Computed values

Ni5PbSi in P4/mmm | SevenNet-l3i5 (machine-learned potential) | VRH shear modulus G: 37.78 GPa | Hill-averaged Young's modulus: 104.1 GPa | elastic constant C11: 201.9 GPa | elastic constant C12: 113.8 GPa | elastic constant C13: 121.6 GPa | elastic constant C33: 161.2 GPa
Ir4Mg3Si in I4/mmm | PET-MAD-S 1.6 (machine-learned potential) | VRH shear modulus G: 103.2 GPa | Hill-averaged Young's modulus: 258.7 GPa | elastic constant C11: 327.7 GPa | elastic constant C12: 110.3 GPa | elastic constant C13: 106.2 GPa | elastic constant C33: 275.9 GPa
YTiTa2O8 in P2 | SevenNet-0 (machine-learned potential) | VRH shear modulus G: 49.02 GPa | Hill-averaged Young's modulus: 132.9 GPa | isotropic Poisson ratio (VRH): 0.356 | polycrystalline longitudinal elastic wave velocity vl: 5.592 km/s | shear sound speed (polycrystalline): 2.646 km/s | Debye temperature from elastic wave velocities: 383.1 K
TiSnO4 in I-4m2 | PBEsol | VRH shear modulus G: 46.93 GPa | Hill-averaged Young's modulus: 129.5 GPa | elastic constant C11: 313.3 GPa | elastic constant C12: 108.0 GPa | elastic constant C13: 140.2 GPa
Mg2MnSe3 in Imm2 | PET-OMat-S (machine-learned potential) | VRH shear modulus G: 13.58 GPa | Hill-averaged Young's modulus: 37.00 GPa | isotropic Poisson ratio (VRH): 0.362 | polycrystalline longitudinal elastic wave velocity vl: 4.202 km/s | shear sound speed (polycrystalline): 1.953 km/s | Debye temperature from elastic wave velocities: 219.7 K
VAu3 in Pm-3m | LDA (remark: doubtful) | VRH shear modulus G: 25.62 GPa | Hill-averaged Young's modulus: 73.37 GPa | isotropic Poisson ratio (VRH): 0.432 | polycrystalline longitudinal elastic wave velocity vl: 3.621 km/s | shear sound speed (polycrystalline): 1.254 km/s | Debye temperature from elastic wave velocities: 167.2 K
antifluorite magnesium silicide | PBEsol | VRH shear modulus G: 46.31 GPa | Hill-averaged Young's modulus: 109.2 GPa | elastic constant C11: 119.2 GPa | elastic constant C12: 25.28 GPa | elastic constant C44: 45.88 GPa | isotropic Poisson ratio (VRH): 0.178 [measured: shear modulus 47.6 GPa (Voigt average from measured stiffnesses), Young's modulus 120 GPa (antifluorite), C11 121 GPa, C12 22 GPa, C44 46 GPa, Poisson's ratio 0.18]
BeZnSn2As4 in I-42m | MACE-MPA-0 (machine-learned potential) | VRH shear modulus G: 28.32 GPa | Hill-averaged Young's modulus: 74.09 GPa | elastic constant C11: 90.19 GPa | elastic constant C12: 52.46 GPa | elastic constant C13: 51.43 GPa | elastic constant C33: 88.54 GPa
Fe2O3 in Ia-3 | MACE-MPA-0 (machine-learned potential) | VRH shear modulus G: 65.74 GPa | Hill-averaged Young's modulus: 174.1 GPa | elastic constant C11: 267.6 GPa | elastic constant C12: 113.4 GPa | elastic constant C44: 59.08 GPa | isotropic Poisson ratio (VRH): 0.324 [measured: Fe2O3 (hematite, R-3c): shear modulus 91 GPa (298 K), Young's modulus 275 GPa, Poisson's ratio 0.27 (approximate)]
ordered Cd0.8Hg0.2Se in I-4 | Stillinger-Weber (force field) | VRH shear modulus G: 28.42 GPa | Hill-averaged Young's modulus: 72.37 GPa | elastic constant C11: 87.09 GPa | elastic constant C12: 34.38 GPa | elastic constant C13: 37.95 GPa | elastic constant C33: 83.53 GPa
BaAgGa3 in I4mm | PET-OMat-S (machine-learned potential) | VRH shear modulus G: 22.89 GPa | Hill-averaged Young's modulus: 58.43 GPa | elastic constant C11: 74.49 GPa | elastic constant C12: 21.12 GPa | elastic constant C13: 31.52 GPa | elastic constant C33: 75.99 GPa
MgSc2HfO in P4/mmm | MACE-MPA-0 (machine-learned potential) | VRH shear modulus G: 54.13 GPa | Hill-averaged Young's modulus: 137.3 GPa | elastic constant C11: 134.7 GPa | elastic constant C12: 69.42 GPa | elastic constant C13: 77.72 GPa | elastic constant C33: 179.9 GPa
MnFe3S4 in P-42m | SevenNet-0 (machine-learned potential) | VRH shear modulus G: 23.56 GPa | Hill-averaged Young's modulus: 59.56 GPa | isotropic Poisson ratio (VRH): 0.264 | polycrystalline longitudinal elastic wave velocity vl: 4.183 km/s | shear sound speed (polycrystalline): 2.368 km/s | Debye temperature from elastic wave velocities: 302.9 K
CuCd2ScTe4 in I-42m, on the lattice of CuCd2GaTe4 | PET-MAD-S 1.6 (machine-learned potential) | VRH shear modulus G: 8.34 GPa | Hill-averaged Young's modulus: 23.81 GPa | elastic constant C11: 60.26 GPa | elastic constant C12: 52.27 GPa | elastic constant C13: 51.56 GPa | elastic constant C33: 61.52 GPa
Co2Cu2Ni3 in R3m | SevenNet-l3i5 (machine-learned potential) | VRH shear modulus G: 73.00 GPa | Hill-averaged Young's modulus: 195.8 GPa | elastic constant C11: 345.8 GPa | elastic constant C12: 164.8 GPa | elastic constant C13: 125.6 GPa | elastic constant C33: 332.4 GPa
Mo3Co4Ni5 in P4/mmm | MACE-MPA-0 (machine-learned potential) | VRH shear modulus G: 90.04 GPa | Hill-averaged Young's modulus: 235.4 GPa | elastic constant C11: 291.3 GPa | elastic constant C12: 164.2 GPa | elastic constant C13: 155.2 GPa | elastic constant C33: 297.3 GPa
Cr2WCo5 in Cmmm | SevenNet-0 (machine-learned potential) | VRH shear modulus G: 58.65 GPa | Hill-averaged Young's modulus: 160.9 GPa | isotropic Poisson ratio (VRH): 0.372 | polycrystalline longitudinal elastic wave velocity vl: 5.231 km/s | shear sound speed (polycrystalline): 2.363 km/s | Debye temperature from elastic wave velocities: 351.4 K
Al6N4PAs in P3m1, fixed Ga6N4PAs cell | SevenNet-0 (machine-learned potential) (remark: doubtful: it relaxed to a cell whose proportions differ from the given one's by over 8%) | VRH shear modulus G: 45.20 GPa | Hill-averaged Young's modulus: 114.5 GPa | elastic constant C11: 131.8 GPa | elastic constant C12: 34.39 GPa | elastic constant C13: 61.47 GPa | elastic constant C33: 179.9 GPa
Cd5Hg2Te7 in R3m | Stillinger-Weber (force field) | VRH shear modulus G: 18.24 GPa | Hill-averaged Young's modulus: 47.88 GPa | elastic constant C11: 69.07 GPa | elastic constant C12: 30.51 GPa | elastic constant C13: 28.05 GPa | elastic constant C33: 71.40 GPa
palladium monosilicide (PdSi) in C2/m, fixed NiSi cell | PET-OMAD-S (machine-learned potential) | VRH shear modulus G: 74.01 GPa | Hill-averaged Young's modulus: 210.1 GPa | isotropic Poisson ratio (VRH): 0.420 | polycrystalline longitudinal elastic wave velocity vl: 7.520 km/s | shear sound speed (polycrystalline): 2.799 km/s | Debye temperature from elastic wave velocities: 415.2 K
Hf3TaSiGe in Ama2 | PET-OMat-S (machine-learned potential) | VRH shear modulus G: 98.57 GPa | Hill-averaged Young's modulus: 242.0 GPa | max. Γ phonon freq. (computed cell): 347.5 cm^-1 | energy relative to the ordered C2 structure: -3.253 meV/atom | isotropic Poisson ratio (VRH): 0.228 | polycrystalline longitudinal elastic wave velocity vl: 4.763 km/s
BaScGeF in P4/nmm | SevenNet-0 (machine-learned potential) | VRH shear modulus G: 20.28 GPa | Hill-averaged Young's modulus: 54.33 GPa | elastic constant C11: 79.33 GPa | elastic constant C12: 47.89 GPa | elastic constant C13: 47.71 GPa | elastic constant C33: 66.11 GPa
WPd4 in I4/m | SevenNet-l3i5 (machine-learned potential) | VRH shear modulus G: 54.92 GPa | Hill-averaged Young's modulus: 151.0 GPa | elastic constant C11: 273.5 GPa | elastic constant C12: 160.6 GPa | elastic constant C13: 176.1 GPa | elastic constant C33: 235.1 GPa
MnCrP2 in P63/mmc | PET-OMat-S (machine-learned potential) | VRH shear modulus G: 89.76 GPa | Hill-averaged Young's modulus: 225.5 GPa | elastic constant C11: 196.8 GPa | elastic constant C12: 87.19 GPa | elastic constant C13: 146.2 GPa | elastic constant C33: 340.2 GPa